Compound	Symmetry	Case	Theory	Theoretical direct band gap [eV]	observed
CdGe4O10Zn	No. 38	-	HSE06	2.985	-
BeGeP4SnZn	No. 82	+0.75% shear strain between [001] and [110]	HSE06@PBE	1.878	-
cubic perovskite KMgF3	Pm-3m	-	HSE06@PBE	9.474	-
monoclinic Ge2In2O7	-	-	HSE06@PBE	3.490	band gap = 4.43 eV
AgCl2Na	No. 166	-	PBE+D3(BJ)	2.587	-
O4SiSn	No. 47	-	GW (G0W0@PBE)	3.818	-
Ge3N8Sn3	No. 174	-	HSE06@PBE	1.996	-
I3P	No. 148	-	GLLB-SC	3.351	-
BaCaHfO6Sn	No. 216	-	HSE06@PBE	5.658	-
barite-type CrO4Pb	-	-	HSEsol	2.826	CrO4Pb (P21/c): band gap = 2.3 eV
defect chalcopyrite CdGa2Se4	-	+2% biaxial strain in the (110) plane	HSE06@PBE	2.097	unstrained CdGa2Se4 (I-4): smallest direct gap = 2.5 eV (direct, photoconductivity)
MoSe6Te2W3	No. 156	+1.5% biaxial strain in the (0001) plane, other dimensions held	HSE06@PBE	1.587	-
Bi2GeTe4	-	nanosheet	HSE06	1.544	-
alpha-quartz O2Si	No. 154	-1.5% biaxial strain in the (0001) plane, other dimensions held	HSE06@PBE	7.901	unstrained O2Si (P42/mnm): optical gap = 8.75 eV (single crystal, 290 K, optical absorption threshold)
Ge2S5Sb2	No. 8	-	LDA	0.357	-
BrCa2Cl3	No. 156	-	HSE06@PBE	6.531	-
AlAs4Ga3	No. 8	-	HSE06@PBE	1.523	Ga0.75Al0.25As (alloy, F-43m): band gap = 1.81 eV (film, 300 K, direct, reflectivity)
Al3GaIn2N6	No. 8	-0.8% uniaxial strain along [010]	PBE0@PBE	3.295	-
O5TiW	No. 107	at 20 GPa	HSE06	2.423	-
Cs3BiSbBr9	P3m1	-	PBEsol	2.255	-
BiSbSeTe2	-	nanosheet	PBEsol	1.030	-
zincblende GaSb	No. 216	-	PBE0	1.283	band gap = 0.75 eV (zincblende, 300 K, direct)
InN4Sc2Y	No. 65	-	PBEsol	0.710	-
O5Ta2	No. 65	+1% biaxial strain in the (001) plane	HSE06@PBE	4.577	unstrained O5Ta2 (Amm2): band gap = 4.0 eV (powder, diffuse reflectance)